Relaxed structures from a DFT study of Ca on Y's site in YF3 (Pnma)

They can include metastable forms and reference structures, such as a clean host or a free molecule. Learned potentials proposed many of the starting structures, and made any amorphous part.

A periodic cell (CaF72Y23, charge -1), relaxed in r2SCAN:
96
Lattice="6.3732 -6.8609 4.3766 -6.3732 -6.8609 -4.3766 6.3732 0 -8.7532" pbc="T T T"
F 2.162 -6.453 -11.443
Y 2.354 -8.556 -10.678
F 1.05 -7.298 -9.265
F 3.047 -5.144 -9.129
Y 5.541 -8.601 -9.012
Y 5.54 -1.688 -9.013
Y 0.83 -5.145 -8.485
F 3.319 -8.569 -8.363
F 5.265 -10.697 -8.22
F -1.053 -6.44 -8.19
F 5.316 -6.431 -8.21
F 5.317 -3.859 -8.21
F 2.145 -10.721 -7.102
F 8.536 -10.697 -7.067
F 2.133 -6.429 -7.09
F 8.5 -6.432 -7.106
F 2.132 -3.859 -7.091
F 8.5 -3.857 -7.106
F 0.146 -8.588 -6.947
F 6.508 -8.566 -6.932
F 6.506 -1.723 -6.93
Y 4.055 -12.006 -6.845
Y 4.017 -5.144 -6.845
Y 2.355 -8.582 -6.294
Y 8.728 -8.594 -6.301
Y 2.356 -1.708 -6.293
F -0.135 -5.145 -6.164
F 6.224 -5.145 -6.168
F 6.16 -12.006 -6.077
F 4.235 -9.848 -6.014
F -2.127 -7.308 -6.034
F 4.236 -7.29 -6.03
F 4.236 -3.002 -6.029
F 4.235 -0.442 -6.016
F 1.061 -9.865 -4.904
F 7.422 -9.852 -4.89
F 1.065 -7.295 -4.913
F 7.429 -7.293 -4.904
F 1.064 -2.994 -4.913
F 7.43 -2.997 -4.904
F 3.037 -12.006 -4.764
F 3.048 -5.145 -4.766
F 9.393 -5.145 -4.797
Y -0.832 -8.579 -4.654
F -3.202 -5.145 -4.737
Y 5.538 -8.576 -4.643
Y 5.538 -1.714 -4.646
Y 0.829 -12.006 -4.077
Y 0.836 -5.145 -4.098
Y 7.22 -5.145 -4.105
F -3.036 -8.59 -3.994
F 3.328 -8.57 -3.982
F 9.692 -8.582 -3.986
F 3.328 -1.719 -3.985
F -1.08 -10.716 -3.891
F 5.32 -10.711 -3.813
F 11.639 -6.452 -3.845
F -1.03 -6.44 -3.846
F 5.322 -6.426 -3.848
F -1.031 -3.85 -3.845
F 5.323 -3.863 -3.849
F 2.143 -13.289 -2.705
F 2.144 -10.722 -2.705
F 2.137 -6.425 -2.722
F 8.517 -6.428 -2.724
F 2.136 -3.864 -2.722
F 0.154 -8.579 -2.606
F 6.519 -8.563 -2.57
F 0.152 -1.71 -2.605
Y -2.382 -5.145 -2.495
Y 4.028 -5.145 -2.456
Y 4.022 -12.007 -2.43
F -0.162 -12.006 -1.916
Y 2.342 -8.578 -1.906
Y 2.342 -1.712 -1.907
F -0.147 -5.145 -1.809
F 6.238 -5.144 -1.805
F -2.138 -9.854 -1.676
F 4.245 -9.844 -1.657
F -2.107 -7.302 -1.653
F 4.239 -7.292 -1.676
F -2.108 -2.989 -1.653
F 4.239 -2.998 -1.676
F 1.051 -9.794 -0.535
F 1.042 -7.269 -0.544
F 7.434 -7.286 -0.527
F 1.042 -3.02 -0.544
F 1.053 -0.497 -0.534
F 3.032 -5.145 -0.405
Y 5.54 -8.572 -0.276
Ca 0.852 -12.006 0.224
Y 0.826 -5.145 0.265
F 3.335 -8.562 0.381
F 5.293 -6.434 0.485
Y 4.026 -5.146 1.909
F 4.235 -7.298 2.699

A periodic cell (CaF72Y23, charge +1, atomic moments summing to 1.8 μB), relaxed in r2SCAN with forces of up to 0.12 eV/Å left:
96
Lattice="6.3732 -6.8609 4.3766 -6.3732 -6.8609 -4.3766 6.3732 0 -8.7532" pbc="T T T"
F 2.17 -6.454 -11.477
Y 2.359 -8.568 -10.667
F 1.045 -7.283 -9.299
F 3.042 -5.144 -9.149
Y 5.53 -8.584 -9.014
Y 5.529 -1.705 -9.014
Y 0.83 -5.145 -8.468
F 3.306 -8.571 -8.375
F 5.27 -10.694 -8.202
F -1.052 -6.44 -8.191
F 5.316 -6.43 -8.204
F 5.317 -3.86 -8.204
F 2.135 -10.72 -7.107
F 8.543 -10.695 -7.1
F 2.137 -6.43 -7.103
F 8.504 -6.436 -7.109
F 2.137 -3.859 -7.104
F 8.504 -3.853 -7.109
F 0.138 -8.578 -6.953
F 6.509 -8.573 -6.949
F 6.509 -1.717 -6.948
Y 4.028 -12.007 -6.842
Y 4.02 -5.145 -6.83
Y 2.349 -8.579 -6.299
Y 8.733 -8.582 -6.29
Y 2.35 -1.709 -6.299
F -0.133 -5.145 -6.168
F 6.236 -5.145 -6.174
F 6.167 -12.006 -6.092
F 4.228 -9.856 -6.014
F -2.138 -7.292 -6.017
F 4.234 -7.295 -6.028
F 4.234 -2.996 -6.028
F 4.228 -0.435 -6.014
F 1.06 -9.863 -4.908
F 7.416 -9.868 -4.922
F 1.066 -7.294 -4.917
F 7.421 -7.296 -4.918
F 1.065 -2.996 -4.917
F 7.421 -2.994 -4.918
F 3.05 -12.005 -4.759
F 3.057 -5.144 -4.765
F 9.402 -5.144 -4.79
Y -0.824 -8.575 -4.66
F -3.185 -5.144 -4.723
Y 5.531 -8.573 -4.643
Y 5.531 -1.716 -4.644
Y 0.838 -12.006 -4.098
Y 0.853 -5.145 -4.109
Y 7.209 -5.145 -4.102
F -3.043 -8.582 -3.989
F 3.326 -8.576 -3.978
F 9.679 -8.581 -3.998
F 3.326 -1.715 -3.979
F -1.065 -10.714 -3.864
F 5.322 -10.71 -3.815
F 11.643 -6.455 -3.826
F -1.02 -6.439 -3.827
F 5.321 -6.429 -3.841
F -1.02 -3.85 -3.827
F 5.322 -3.86 -3.842
F 2.143 -13.286 -2.708
F 2.143 -10.724 -2.709
F 2.142 -6.426 -2.723
F 8.507 -6.429 -2.73
F 2.142 -3.863 -2.724
F 0.141 -8.575 -2.596
F 6.511 -8.573 -2.575
F 0.141 -1.714 -2.595
Y 4.028 -12.007 -2.457
Y -2.355 -5.145 -2.474
Y 4.03 -5.145 -2.459
F -0.154 -12.005 -1.894
Y 2.345 -8.569 -1.916
Y 2.345 -1.72 -1.917
F -0.135 -5.145 -1.796
F 6.235 -5.145 -1.797
F -2.132 -9.862 -1.661
F 4.239 -7.295 -1.657
F 4.239 -2.996 -1.657
F 4.235 -9.86 -1.64
F -2.114 -7.295 -1.648
F -2.114 -2.995 -1.648
F 1.041 -9.805 -0.552
F 1.042 -0.484 -0.551
F 1.039 -7.271 -0.549
F 7.434 -7.288 -0.531
F 1.039 -3.018 -0.549
F 3.049 -5.145 -0.388
Y 5.549 -8.575 -0.283
Ca 0.844 -12.005 0.233
Y 0.829 -5.145 0.275
F 3.33 -8.569 0.387
F 5.308 -6.436 0.512
Y 4.015 -5.146 1.906
F 4.241 -7.289 2.715

A periodic cell (CaF72Y23, atomic moments summing to 0.9 μB), relaxed in r2SCAN with forces of up to 0.13 eV/Å left:
96
Lattice="6.3732 -6.8609 4.3766 -6.3732 -6.8609 -4.3766 6.3732 0 -8.7532" pbc="T T T"
F 2.167 -6.452 -11.465
Y 2.36 -8.564 -10.673
F 1.049 -7.288 -9.286
F 3.045 -5.145 -9.139
Y 5.535 -8.592 -9.014
Y 5.534 -1.698 -9.014
Y 0.833 -5.145 -8.473
F 3.314 -8.569 -8.369
F 5.27 -10.699 -8.209
F -1.051 -6.44 -8.191
F 5.315 -6.429 -8.209
F 5.315 -3.861 -8.209
F 2.139 -10.721 -7.102
F 8.54 -10.698 -7.088
F 2.134 -6.429 -7.095
F 8.502 -6.434 -7.107
F 2.134 -3.86 -7.095
F 8.502 -3.855 -7.108
F 0.142 -8.582 -6.95
F 6.51 -8.569 -6.942
F 6.509 -1.72 -6.941
Y 4.039 -12.006 -6.841
Y 4.019 -5.144 -6.833
Y 2.351 -8.581 -6.296
Y 8.733 -8.586 -6.296
Y 2.353 -1.709 -6.296
F -0.136 -5.145 -6.167
F 6.231 -5.145 -6.171
F 6.16 -12.006 -6.079
F 4.232 -9.852 -6.016
F -2.135 -7.295 -6.025
F 4.235 -7.293 -6.031
F 4.235 -2.998 -6.031
F 4.232 -0.438 -6.016
F 1.06 -9.864 -4.905
F 7.422 -9.862 -4.91
F 1.064 -7.294 -4.914
F 7.427 -7.295 -4.912
F 1.064 -2.996 -4.914
F 7.426 -2.995 -4.912
F 3.046 -12.005 -4.758
F 3.052 -5.145 -4.764
F 9.397 -5.144 -4.794
Y -0.829 -8.576 -4.658
F -3.192 -5.145 -4.726
Y 5.534 -8.574 -4.645
Y 5.534 -1.716 -4.646
Y 0.835 -12.006 -4.091
Y 0.846 -5.144 -4.104
Y 7.214 -5.145 -4.103
F -3.041 -8.585 -3.992
F 3.327 -8.574 -3.982
F 9.687 -8.582 -3.992
F 3.327 -1.716 -3.982
F -1.072 -10.716 -3.876
F 5.322 -10.711 -3.814
F 11.643 -6.451 -3.833
F -1.027 -6.438 -3.835
F 5.321 -6.428 -3.846
F -1.027 -3.852 -3.835
F 5.322 -3.862 -3.846
F 2.141 -13.285 -2.704
F 2.142 -10.726 -2.704
F 2.138 -6.425 -2.72
F 8.511 -6.428 -2.725
F 2.138 -3.864 -2.72
F 0.148 -8.578 -2.602
F 6.515 -8.569 -2.573
F 0.148 -1.711 -2.602
Y 4.024 -12.006 -2.451
Y -2.365 -5.145 -2.477
Y 4.028 -5.145 -2.459
F -0.154 -12.006 -1.904
Y 2.343 -8.573 -1.913
Y 2.343 -1.717 -1.913
F -0.141 -5.145 -1.802
F 6.235 -5.145 -1.802
F -2.134 -9.86 -1.669
F -2.111 -7.299 -1.653
F 4.239 -7.295 -1.668
F -2.111 -2.992 -1.653
F 4.238 -2.996 -1.667
F 4.238 -9.857 -1.648
F 1.046 -9.801 -0.542
F 1.039 -7.27 -0.546
F 7.433 -7.287 -0.528
F 1.039 -3.019 -0.546
F 1.047 -0.489 -0.542
F 3.042 -5.145 -0.393
Y 5.544 -8.575 -0.281
Ca 0.849 -12.006 0.224
Y 0.827 -5.145 0.27
F 3.332 -8.566 0.384
F 5.301 -6.435 0.5
Y 4.019 -5.145 1.908
F 4.239 -7.291 2.708

A periodic cell (CaF144Y47, charge -1), relaxed in r2SCAN:
192
Lattice="0 -13.7217 0 12.7464 -6.8609 0 0 -6.8609 13.1298" pbc="T T T"
Ca 0.855 -12.007 0.221
Y 7.207 -12.006 0.281
Y 0.831 -5.146 0.276
Y 7.219 -5.146 0.272
F 3.346 -15.455 0.386
F 9.692 -15.432 0.382
F 3.345 -8.558 0.385
F 9.692 -8.581 0.382
F 11.645 -20.18 0.523
F 11.645 -17.554 0.524
F 5.345 -13.305 0.532
F 11.687 -13.287 0.529
F 5.345 -10.708 0.532
F 11.688 -10.725 0.529
F 5.324 -6.424 0.527
F 5.324 -3.866 0.528
F 8.509 -17.584 1.659
F 2.157 -13.314 1.685
F 8.505 -13.289 1.664
F 2.157 -10.699 1.685
F 8.505 -10.723 1.664
F 2.133 -6.427 1.665
F 8.509 -6.428 1.658
F 2.133 -3.864 1.665
F 6.522 -15.447 1.801
F 0.133 -8.559 1.824
F 6.521 -8.565 1.801
F 0.133 -1.732 1.825
Y 10.434 -18.867 1.892
Y 3.986 -12.006 1.88
Y 10.396 -12.006 1.914
Y 4.02 -5.145 1.917
Y 2.352 -15.419 2.453
Y 8.728 -15.442 2.455
Y 2.352 -8.594 2.453
Y 8.728 -8.57 2.455
F 6.228 -12.006 2.577
F 12.604 -12.006 2.579
F 6.232 -5.146 2.576
F 12.535 -18.867 2.669
F 4.243 -16.723 2.717
F 10.607 -16.708 2.733
F 4.262 -14.162 2.72
F 10.608 -14.148 2.72
F 4.262 -9.851 2.72
F 10.608 -9.864 2.72
F 4.243 -7.29 2.717
F 10.606 -7.304 2.733
F 7.429 -14.157 3.848
F 7.429 -9.855 3.848
F 7.43 -16.72 3.851
F 1.055 -14.165 3.871
F 1.055 -9.848 3.87
F 1.061 -7.29 3.858
F 7.43 -7.292 3.851
F 1.061 -3.001 3.858
F 9.421 -18.867 3.994
F 3.052 -12.006 4.005
F 9.418 -12.006 3.99
F 3.049 -5.145 3.996
Y 5.538 -15.438 4.102
Y 11.913 -15.435 4.105
Y 5.538 -8.574 4.102
Y 11.913 -8.577 4.105
Y 7.217 -18.867 4.642
Y 0.835 -12.006 4.639
Y 7.208 -12.006 4.636
Y 0.841 -5.145 4.652
F 3.335 -15.438 4.77
F 9.699 -15.433 4.768
F 3.335 -8.574 4.77
F 9.699 -8.58 4.768
F 11.692 -20.164 4.929
F 5.324 -17.586 4.906
F 11.693 -17.571 4.929
F 5.327 -13.293 4.911
F 11.693 -13.286 4.902
F 5.327 -10.72 4.912
F 11.693 -10.726 4.902
F 5.323 -6.426 4.906
F 8.504 -20.15 6.039
F 2.137 -17.585 6.044
F 8.503 -17.585 6.04
F 2.135 -13.291 6.046
F 8.501 -13.288 6.034
F 2.134 -10.721 6.046
F 8.501 -10.725 6.035
F 2.137 -6.427 6.044
F 0.142 -15.443 6.185
F 6.513 -15.439 6.18
F 0.142 -8.569 6.185
F 6.513 -8.572 6.18
Y 4.025 -18.867 6.3
Y 10.398 -18.867 6.292
Y 4.022 -12.006 6.288
Y 10.395 -12.007 6.291
Y 2.35 -15.438 6.839
Y 8.72 -15.436 6.834
Y 2.35 -8.574 6.839
Y 8.72 -8.577 6.833
F 12.605 -12.007 6.948
F 6.234 -18.868 6.954
F 12.606 -18.867 6.957
F 6.231 -12.007 6.952
F 10.606 -21.015 7.095
F 4.244 -16.719 7.093
F 10.606 -16.72 7.095
F 4.243 -14.155 7.092
F 10.606 -14.159 7.077
F 4.243 -9.858 7.092
F 10.606 -9.855 7.077
F 4.243 -7.293 7.094
F 7.426 -21.014 8.226
F 1.056 -16.72 8.231
F 7.426 -16.721 8.226
F 1.054 -14.152 8.226
F 7.423 -14.155 8.222
F 1.054 -9.861 8.226
F 7.423 -9.858 8.221
F 1.056 -7.293 8.232
F 3.043 -18.867 8.369
F 9.414 -18.867 8.365
F 3.047 -12.006 8.364
F 9.409 -12.007 8.355
Y 11.908 -22.296 8.476
Y 5.535 -15.439 8.486
Y 11.908 -15.438 8.476
Y 5.535 -8.575 8.486
Y 0.827 -18.867 9.048
Y 7.208 -18.867 9.029
Y 0.837 -12.006 9.023
Y 7.212 -12.007 9.024
F 9.696 -22.295 9.132
F 3.329 -15.435 9.136
F 9.696 -15.44 9.132
F 3.329 -8.58 9.136
F 11.669 -24.436 9.238
F 11.668 -13.298 9.238
F 5.322 -20.151 9.282
F 11.689 -20.146 9.275
F 5.322 -17.585 9.282
F 11.69 -17.587 9.276
F 5.321 -13.289 9.278
F 5.321 -10.725 9.277
F 2.146 -20.154 10.42
F 8.51 -20.149 10.413
F 2.146 -17.581 10.421
F 8.509 -17.585 10.413
F 2.136 -13.286 10.41
F 8.504 -13.293 10.405
F 2.136 -10.727 10.411
F 8.504 -10.719 10.405
F 6.522 -22.299 10.55
F 0.142 -15.426 10.535
F 6.522 -15.435 10.55
F 0.142 -8.587 10.535
Y 4.025 -18.868 10.694
Y 10.4 -18.867 10.676
Y 4.025 -12.007 10.671
Y 10.409 -12.006 10.668
F 12.589 -25.728 11.222
Y 8.73 -22.297 11.213
Y 2.346 -15.435 11.223
Y 8.73 -15.437 11.213
Y 2.346 -8.578 11.223
F 6.244 -18.868 11.329
F 12.606 -18.867 11.32
F 6.235 -12.007 11.325
F 10.613 -23.571 11.445
F 10.613 -14.163 11.445
F 4.254 -21.031 11.463
F 10.617 -21.014 11.467
F 4.254 -16.704 11.463
F 10.617 -16.721 11.467
F 4.247 -14.147 11.466
F 4.248 -9.866 11.465
F 7.43 -23.582 12.598
F 7.435 -21.016 12.6
F 1.057 -16.654 12.596
F 7.434 -16.719 12.6
F 7.43 -14.153 12.599
F 1.053 -14.128 12.599
F 1.053 -9.885 12.599
F 1.058 -7.359 12.598
F 9.415 -18.867 12.745
F 3.048 -12.006 12.745
F 9.399 -12.006 12.717
F 3.168 -18.867 12.767
Y 5.543 -22.302 12.856
Y 11.92 -22.32 12.867
Y 5.543 -15.433 12.856
Y 11.92 -15.415 12.867

A periodic cell (CaF72Y23, charge -1), relaxed in HSE06 with forces of up to 0.14 eV/Å left:
96
Lattice="6.3732 -6.8609 4.3766 -6.3732 -6.8609 -4.3766 6.3732 0 -8.7532" pbc="T T T"
F 2.17 -6.454 -11.448
Y 2.353 -8.555 -10.68
F 1.043 -7.302 -9.271
F 3.041 -5.145 -9.132
Y 5.539 -8.605 -9.01
Y 5.54 -1.686 -9.01
Y 0.83 -5.144 -8.491
F 3.325 -8.567 -8.357
F 5.271 -10.698 -8.215
F -1.047 -6.439 -8.183
F 5.323 -6.429 -8.204
F 5.323 -3.86 -8.204
F 2.151 -10.725 -7.107
F 8.544 -10.697 -7.072
F 2.138 -6.426 -7.096
F 8.506 -6.43 -7.113
F 2.138 -3.863 -7.096
F 8.505 -3.86 -7.114
F 0.152 -8.589 -6.953
F 6.513 -8.565 -6.939
F 6.513 -1.724 -6.937
Y 4.065 -12.005 -6.845
Y 4.023 -5.145 -6.843
Y 2.353 -8.582 -6.296
Y 8.724 -8.598 -6.304
Y 2.352 -1.708 -6.295
F -0.138 -5.145 -6.157
F 6.218 -5.145 -6.161
F 6.154 -12.007 -6.068
F 4.228 -9.844 -6.007
F -2.134 -7.31 -6.028
F 4.229 -7.291 -6.023
F 4.228 -2.998 -6.023
F 4.228 -0.446 -6.008
F 1.055 -9.863 -4.909
F 7.415 -9.849 -4.894
F 1.059 -7.298 -4.919
F 7.423 -7.295 -4.909
F 1.059 -2.992 -4.919
F 7.424 -2.995 -4.91
F 3.03 -12.006 -4.768
F 3.039 -5.145 -4.772
F 9.384 -5.146 -4.802
Y -0.833 -8.579 -4.651
F -3.206 -5.145 -4.746
Y 5.537 -8.576 -4.643
Y 5.538 -1.715 -4.644
Y 0.831 -12.004 -4.079
Y 0.836 -5.145 -4.097
Y 7.22 -5.144 -4.109
F -3.028 -8.59 -3.99
F 3.335 -8.57 -3.976
F 9.699 -8.582 -3.98
F 3.334 -1.719 -3.978
F -1.074 -10.72 -3.887
F 5.327 -10.712 -3.806
F 11.645 -6.453 -3.84
F -1.023 -6.438 -3.84
F 5.329 -6.424 -3.842
F -1.023 -3.852 -3.839
F 5.328 -3.866 -3.842
F 2.151 -13.286 -2.71
F 2.152 -10.726 -2.711
F 2.142 -6.422 -2.728
F 8.524 -6.425 -2.73
F 2.142 -3.867 -2.729
F 0.16 -8.581 -2.614
F 6.525 -8.561 -2.576
F 0.159 -1.708 -2.614
Y -2.383 -5.144 -2.493
Y 4.029 -5.145 -2.457
Y 4.03 -12.005 -2.428
F -0.168 -12.007 -1.913
Y 2.338 -8.576 -1.908
Y 2.338 -1.715 -1.908
F -0.156 -5.145 -1.801
F 6.231 -5.145 -1.798
F -2.145 -9.851 -1.672
F 4.239 -9.84 -1.65
F 4.233 -7.293 -1.67
F 4.233 -2.996 -1.67
F -2.112 -7.304 -1.647
F -2.112 -2.985 -1.647
F 1.034 -7.27 -0.55
F 1.034 -3.019 -0.55
F 1.046 -9.788 -0.543
F 7.427 -7.287 -0.532
F 1.047 -0.502 -0.542
F 3.026 -5.145 -0.409
Y 5.54 -8.574 -0.275
Ca 0.854 -12.005 0.221
Y 0.824 -5.144 0.262
F 3.344 -8.56 0.386
F 5.299 -6.431 0.49
Y 4.027 -5.143 1.916
F 4.228 -7.3 2.704

A periodic cell (CaF72Y23, net moment 1 μB), relaxed in HSE06:
96
Lattice="6.3732 -6.8609 4.3766 -6.3732 -6.8609 -4.3766 6.3732 0 -8.7532" pbc="T T T"
F 2.166 -6.408 -11.45
Y 2.324 -8.561 -10.701
F 1.031 -7.307 -9.289
F 2.981 -5.133 -9.248
Y 5.489 -8.585 -8.982
Y 5.509 -1.746 -9.039
Y 0.829 -5.146 -8.503
F 3.326 -8.553 -8.353
F 5.278 -3.875 -8.254
F 5.308 -10.706 -8.239
F -1.048 -6.431 -8.174
F 5.29 -6.42 -8.226
F 8.253 -10.489 -7.379
F 2.16 -10.712 -7.103
F 2.146 -6.418 -7.114
F 8.503 -6.392 -7.096
F 2.148 -3.856 -7.131
F 8.498 -3.847 -7.126
F 6.504 -1.737 -6.973
F 0.156 -8.586 -6.935
F 6.492 -8.496 -6.944
Y 4.06 -12.002 -6.837
Y 4.018 -5.14 -6.826
Y 2.355 -8.578 -6.295
Y 8.713 -8.466 -6.279
Y 2.356 -1.698 -6.303
F 6.217 -5.131 -6.186
F 6.16 -12.025 -6.093
F -0.134 -5.154 -6.146
F 4.243 -9.838 -6.019
F -2.125 -7.311 -6.006
F 4.222 -7.286 -6.015
F 4.23 -2.99 -6.033
F 4.223 -0.437 -5.995
F 7.438 -9.859 -4.99
F 1.074 -9.856 -4.88
F 1.082 -7.317 -4.889
F 7.421 -7.269 -4.892
F 1.07 -2.988 -4.924
F 7.42 -2.985 -4.913
F 3.045 -5.144 -4.775
F 9.387 -5.142 -4.811
F 3.04 -11.988 -4.737
F -3.181 -5.15 -4.693
Y -0.82 -8.594 -4.64
Y 5.545 -8.571 -4.647
Y 5.528 -1.705 -4.633
Y 0.851 -11.999 -4.07
Y 0.866 -5.143 -4.117
Y 7.224 -5.122 -4.099
F -3.026 -8.584 -3.984
F 3.364 -8.57 -3.957
F 9.684 -8.569 -4.014
F 3.339 -1.718 -3.963
F -1.065 -10.709 -3.878
F 5.349 -10.703 -3.805
F -0.976 -6.481 -3.812
F 11.604 -6.505 -3.846
F 5.333 -6.406 -3.845
F -0.996 -3.872 -3.825
F 5.327 -3.854 -3.841
F 2.145 -13.279 -2.67
F 2.155 -6.423 -2.708
F 8.529 -6.41 -2.723
F 2.156 -3.873 -2.731
F 2.153 -10.704 -2.649
F 6.549 -8.56 -2.596
F 0.133 -1.739 -2.587
F 0.197 -8.703 -2.459
Y -2.326 -5.205 -2.516
Y 4.037 -12.005 -2.411
Y 4.052 -5.135 -2.444
F -0.168 -11.982 -1.898
Y 2.417 -8.533 -1.918
Y 2.354 -1.734 -1.914
F -0.158 -5.178 -1.79
F 6.247 -5.126 -1.791
F -2.166 -9.844 -1.658
F -2.119 -7.318 -1.662
F 4.278 -7.281 -1.674
F -2.284 -3.041 -1.728
F 4.244 -2.995 -1.655
F 4.265 -9.837 -1.628
F 1.023 -3.06 -0.565
F 1.039 -7.339 -0.51
F 7.441 -7.289 -0.517
F 1.036 -0.576 -0.532
F 3.029 -5.157 -0.402
F 1.234 -9.924 -0.345
Y 5.558 -8.567 -0.255
Ca 0.779 -12.207 0.175
Y 0.82 -5.154 0.265
F 3.354 -8.514 0.379
F 5.324 -6.416 0.501
Y 4.029 -5.116 1.903
F 4.249 -7.296 2.688

A periodic cell (CaF72Y23, charge +1, net moment 2 μB), relaxed in HSE06:
96
Lattice="6.3732 -6.8609 4.3766 -6.3732 -6.8609 -4.3766 6.3732 0 -8.7532" pbc="T T T"
Y 2.39 -8.537 -10.693
F 1.093 -7.156 -9.406
F 3.064 -5.125 -9.075
Y 5.559 -8.506 -8.985
Y 5.535 -1.678 -8.979
F -0.99 -6.412 -8.381
Y 0.907 -5.121 -8.373
F 3.353 -8.572 -8.317
F 5.344 -6.404 -8.18
F 5.335 -3.855 -8.186
F 5.428 -10.787 -7.981
F 2.064 -10.757 -7.096
F 8.614 -10.719 -7.112
F 2.159 -6.43 -7.079
F 8.503 -6.415 -7.078
F 8.557 -3.835 -7.079
F 0.154 -8.522 -7.015
F 2.15 -3.874 -7.038
Y 3.871 -12.098 -6.902
F 6.503 -8.589 -6.929
F 6.535 -1.701 -6.924
Y 4.058 -5.141 -6.786
F 6.133 -11.73 -6.404
Y 2.333 -8.596 -6.298
Y 8.73 -8.597 -6.297
Y 2.321 -1.73 -6.276
F -0.156 -5.178 -6.244
F 6.24 -5.124 -6.155
F -2.163 -7.259 -6.056
F 4.198 -0.435 -6.056
F 4.158 -9.906 -6.014
F 4.225 -7.317 -6.008
F 4.232 -2.989 -6.02
F 1.009 -9.854 -4.923
F 7.432 -9.897 -4.895
F 1.042 -7.296 -4.915
F 7.397 -7.314 -4.914
F -3.028 -4.803 -4.937
F 1.045 -3 -4.895
F 7.454 -2.952 -4.907
F 2.992 -12.076 -4.799
F 3.04 -5.153 -4.76
Y -0.853 -8.556 -4.662
Y 5.527 -8.586 -4.658
F 9.409 -5.151 -4.717
Y 5.563 -1.735 -4.697
Y 0.752 -11.991 -4.085
Y 0.832 -5.154 -4.116
Y 7.165 -5.15 -4.124
F -2.996 -8.603 -3.966
F 9.679 -8.571 -3.956
F 3.356 -1.673 -3.985
F 5.319 -10.737 -3.87
F 3.355 -8.631 -3.933
F 5.327 -3.866 -3.852
F -1.106 -10.692 -3.841
F -1.077 -6.39 -3.839
F 5.309 -6.438 -3.832
F 11.656 -6.435 -3.842
F -0.982 -3.831 -3.745
F -4.031 -6.392 -2.878
F 2.142 -10.741 -2.767
F 2.096 -13.28 -2.695
Y 4.012 -12.128 -2.72
F 8.404 -6.47 -2.726
F 2.139 -6.44 -2.733
F 2.136 -3.881 -2.731
F 6.461 -8.652 -2.555
F 0.121 -8.528 -2.608
F 0.151 -1.684 -2.579
Y 4.014 -5.161 -2.444
Y -2.286 -5.104 -2.329
F -0.18 -12.018 -1.898
Y 2.267 -8.571 -1.939
Y 2.331 -1.75 -1.931
F -0.107 -5.175 -1.754
F 6.173 -5.155 -1.774
F 4.215 -7.433 -1.677
F 4.234 -2.983 -1.678
F -2.109 -7.292 -1.597
F -2.105 -2.963 -1.598
F 4.148 -10.121 -1.501
F -2.083 -9.902 -1.498
F 0.986 -9.808 -0.567
F 1.056 -7.269 -0.523
F 7.395 -7.294 -0.514
F 1.048 -3.012 -0.532
F 1.078 -0.514 -0.53
F 3.032 -5.158 -0.403
Y 5.543 -8.56 -0.196
Ca 0.93 -12.055 0.109
Y 0.858 -5.112 0.292
F 3.339 -8.593 0.395
F 5.258 -6.426 0.492
Y 4.021 -5.151 1.933
F 4.223 -7.296 2.72

A periodic cell (CaF72Y23, net moment 1 μB), relaxed in HSE06:
96
Lattice="6.3732 -6.8609 4.3766 -6.3732 -6.8609 -4.3766 6.3732 0 -8.7532" pbc="T T T"
F 2.242 -6.419 -11.548
Y 2.366 -8.591 -10.677
F 1.07 -7.276 -9.333
F 3.03 -5.145 -9.145
Y 5.54 -8.601 -8.998
Y 5.54 -1.69 -8.998
Y 0.847 -5.145 -8.499
F 3.319 -8.573 -8.359
F 5.239 -10.691 -8.208
F -1.028 -6.444 -8.218
F 5.317 -6.418 -8.21
F 5.317 -3.871 -8.21
F 8.616 -10.732 -7.174
F 2.14 -10.727 -7.096
F 2.14 -6.425 -7.107
F 8.51 -6.43 -7.103
F 2.14 -3.864 -7.107
F 8.51 -3.859 -7.103
F 0.142 -8.564 -6.967
F 6.533 -8.566 -6.949
F 6.533 -1.724 -6.95
Y 4.038 -12.005 -6.84
Y 4.03 -5.145 -6.815
Y 2.346 -8.583 -6.302
Y 8.74 -8.559 -6.3
Y 2.346 -1.706 -6.302
F -0.163 -5.145 -6.179
F 6.223 -5.145 -6.157
F 6.176 -12.006 -6.106
F 4.223 -9.846 -6.003
F 4.227 -7.295 -6.022
F -2.171 -7.227 -5.983
F 4.228 -2.995 -6.022
F 4.223 -0.444 -6.003
F 7.444 -9.875 -4.957
F 1.05 -9.857 -4.907
F 1.047 -7.291 -4.924
F 7.423 -7.299 -4.907
F 1.047 -2.998 -4.924
F 7.423 -2.99 -4.907
F 3.039 -5.145 -4.78
F 9.374 -5.145 -4.8
F 3.047 -12.006 -4.747
Y 5.54 -8.562 -4.656
F -3.237 -5.144 -4.668
Y 5.54 -1.728 -4.656
Y -0.835 -8.572 -4.646
Y 0.805 -12.006 -4.084
Y 0.851 -5.145 -4.124
Y 7.216 -5.145 -4.099
F -3.026 -8.578 -3.979
F 3.348 -8.588 -3.961
F 9.692 -8.577 -3.982
F 3.348 -1.702 -3.961
F -1.076 -10.714 -3.884
F 5.346 -10.706 -3.841
F 11.612 -6.46 -3.831
F -1.035 -6.42 -3.812
F 5.324 -6.424 -3.837
F -1.035 -3.87 -3.812
F 5.324 -3.866 -3.837
F 2.146 -13.271 -2.706
F 2.146 -10.74 -2.706
F 2.145 -6.423 -2.737
F 8.513 -6.424 -2.72
F 2.145 -3.866 -2.737
Y 4.043 -12.005 -2.576
F 0.15 -8.572 -2.609
F 6.516 -8.586 -2.591
F 0.15 -1.718 -2.609
Y 4.023 -5.145 -2.445
Y -2.267 -5.146 -2.347
F -0.184 -12.006 -1.896
Y 2.325 -8.571 -1.919
Y 2.325 -1.719 -1.919
F -0.106 -5.145 -1.772
F 6.218 -5.145 -1.788
F -2.135 -9.851 -1.67
F 4.228 -7.325 -1.664
F 4.228 -2.964 -1.664
F 4.203 -9.922 -1.607
F -2.119 -7.304 -1.628
F -2.12 -2.986 -1.628
F 1.041 -9.809 -0.544
F 1.04 -7.277 -0.541
F 7.423 -7.293 -0.531
F 1.04 -3.012 -0.541
F 1.041 -0.481 -0.544
F 3.034 -5.145 -0.398
Y 5.538 -8.578 -0.269
Ca 0.731 -12.006 0.241
Y 0.841 -5.145 0.289
F 3.347 -8.573 0.398
F 5.297 -6.436 0.493
Y 4.03 -5.144 1.919
F 4.238 -7.299 2.707
